We ran r2SCAN meta-GGA on Pb2O3 (P21/c) and found that its density ρ is 9.82 g/cm3, its formation energy ΔE$_{cp}$ relative to the most competing phases is 9 meV atom⁻¹ and its cohesive energy is 3.93 eV atom⁻¹. When it is measured, the density is 10.05 g/cm³ (298 K).

We ran r2SCAN meta-GGA on tripotassium hexafluorocobaltate (No. 14) and found that its ΔH$_{f}$ is -2.8 eV atom⁻¹.

We ran GW (G0W0 from HSE06) on SnP2S6 (R3) (start: HSE06) and found that its calculated VBM–CBM gap is 2.5 eV. In experiments on it, the band gap is 2.3 eV (layered rhombohedral R3, single crystal, UV-Vis-NIR transmission).

When Cu$_{2}$WS$_{7}$ (No. 4) is calculated with r2SCAN+rVV10, the average volume per atom is 23 A^3/atom.

We ran r2SCAN+rVV10 on MgAu$_{7}$Sb (No. 38) and found that its elastic shear modulus is 23 GPa and its Young modulus is 66 GPa.

When Sr$_{2}$ZnN$_{2}$ (No. 139) is calculated with r2SCAN meta-GGA, the density ρ is 4.70 g/cm3, the formation energy ΔE$_{cp}$ relative to the most competing phases is -146 meV atom⁻¹ and the cohesive energy is 3.65 eV atom⁻¹.

We ran r2SCAN meta-GGA on K$_{2}$BiTaO$_{6}$ (No. 127) and found that its net magnetization is 0.0 μ_B/atom.

We ran HSE06 hybrid DFT on HfTa2O6 (P42/mnm) and found that its calculated VBM–CBM gap is 1.0 eV.

When ScReC$_{2}$ (No. 194) is calculated with GGA-PBE, the ΔH$_{f}$ is -0.3 eV atom⁻¹.

When Gd$_{2}$MgSe$_{4}$ (No. 122) is calculated with r2SCAN meta-GGA, the ΔH$_{f}$ is -1.9 eV atom⁻¹.

We ran r2SCAN+U on K4LiMnFe4O10 (I-42d) and found that its energy difference ΔE = E(AFM) − E(FM) with both states in the same structure is -243.6 meV per magnetic atom, its change in E$_{AFM}$ − E$_{FM}$ per 1% volume expansion is 2.19 meV per magnetic atom, its excess volume ΔV/V of the FM configuration over the antiparallel configuration is 1.04 % and its FM/AFM ratio of local magnetic moment magnitudes is 1.03.

When Ba$_{2}$BiAt (No. 166) is calculated with r2SCAN+rVV10, the density ρ is 6.06 g/cm3 and the formation energy ΔE$_{cp}$ relative to the most competing phases is -25 meV atom⁻¹.

We ran GGA-PBE on LiRh$_{2}$Si$_{2}$ (No. 127) and found that its net magnetization is 0.0 μ_B/atom.

When LiFeTiI$_{6}$ (No. 5) is calculated with r2SCAN+U+rVV10, the average volume per atom is 33 A^3/atom.

When LaRh3ZnSi (P-6m2) (element: La) is calculated with r2SCAN, harmonic, the r2SCAN wavenumber of the lowest Γ-point optical phonon (negative when imaginary) is 47 cm^-1, the largest vibrational wavenumber at the Brillouin-zone centre (r2SCAN, LO shift omitted) is 372 cm^-1, the lowest cell-doubling phonon frequency (r2SCAN, negative if imaginary) is -17 cm^-1, the softest unstable phonon frequency calculated with the r2SCAN functional (negative, or 0 if there is none) is -17 cm^-1 and the ω$_{max}$ (r2SCAN) is 402 cm^-1.

We ran r2SCAN meta-GGA on MoGaSb (No. 129) and found that its average volume per atom is 18 A^3/atom.